DFT results

We ran r2SCAN+rVV10 on Li2Ti3Bi4 (P63/mcm, #193) and found that its ΔHf is -0.19 eV/atom. When YbRh2Si2 (I4/mmm, #139) is calculated with DFT (PBE), the ρ_calc is 8.74 g/cc, the energy relative to competing phases is -107 meV per atom, the E_coh is 5.49 eV/atom and the DOS at EF is 0.56 per eV per atom. We ran the Bethe-Salpeter equation (on r2SCAN's bands) on KZn(BH4)3 (R3) and found that its total oscillator strength of the lowest bright exciton is 0.26 per nm³, its E(S1) − E(T1) is 363.7 meV, its oscillator strength f of the lowest-energy bright exciton, maximized over light polarization is 0.4 per nm³, its Eb^BSE (lowest singlet exciton) is 1.912 eV and its energy offset ΔE of the lowest optically bright exciton from the lowest singlet state is 0.000 meV. Measurements on LiF (Fm-3m) find a highest zone-centre phonon of 305.2 cm⁻¹. We ran r2SCAN meta-GGA on LiF (P63/mmc) (remark: without LO-TO splitting) and found that its maximum zone-center phonon frequency (no LO-TO splitting) is 452 1/cm. When CsTaF6 (R-3) is calculated with r2SCAN meta-GGA, the ΔHf is -3.54 eV/atom. When Sr2InGe (Amm2, #38) is calculated with r2SCAN+rVV10, from the Fermi surface, the mean free-carrier plasma frequency ωpl is 2.22 eV. When KLaRu4P4 (P4/mmm, #123) is calculated with r2SCAN meta-GGA, the r2SCAN logarithmically averaged phonon energy ħω_log is 14.9 meV and the r2SCAN product λ⟨ω²⟩ of EPC constant and mean square phonon frequency is 188 meV². When RbYSe4 (P4/nbm, #125) is calculated with HSE06 hybrid DFT, the calculated band-gap energy is 1.25 eV.